With DFT-LDA, we obtain for ordered ZnTe0.25Se0.25S0.5 (Cm, no. 8) (periodic 1/1 multilayer) a harmonic mean of the directional hole effective masses of 0.293 m₀.

Calculations on ScYInGaN4 (R3m, no. 160) (periodic 1/1 multilayer) with DFT (PBEsol) yield a formation enthalpy of -0.91 eV atom⁻¹.

With r2SCAN+D3(BJ), we obtain for ordered Ta0.5Nb0.5STe (P3m1, no. 156) an a of 3.502 angstrom, a cell parameter along the c axis of 13.16 angstrom, a crystal density of 7.048 g/cm3, an average nearest-neighbour interatomic distance of 2.578 angstrom and an average distance from S to its 3 nearest neighbors of 2.468 angstrom.

With DFT (PBE), we obtain for CoNiCu (Imm2, no. 44) a calculated band gap of 0.00 eV.

With r2SCAN meta-GGA, we obtain for AlGaSb2 (C222) a crystal density of 6.012 g/cm3, an average nearest-neighbour interatomic distance of 2.813 angstrom, an a of 3.187 angstrom, a b lattice parameter of 7.671 angstrom, a cell parameter along the c axis of 7.687 angstrom and an average distance from Al to its 6 nearest neighbors of 2.926 angstrom.

With LDA (VWN)+SOC, we obtain for a 2D form of GeSe2 (germanium diselenide) (bilayer, one layer rotated by 180°, Se directly above Se) an electronic DOS in a window of about ±0.2 eV centered on the Fermi energy of 0.337 states/eV per atom.

With SevenNet-0 (machine-learned potential), we obtain for CuPt-ordered InAs0.5Sb0.5 a formation enthalpy of -0.16 eV atom⁻¹.

With r2SCAN+D3(BJ), we obtain for 2H-tungsten diselenide a harmonic mean of the directional hole effective masses of 0.812 m₀. In the lab, WSe2 (single layer, P63/mmc) shows a hole mass of 0.54 m_e (monolayer, film, ARPES).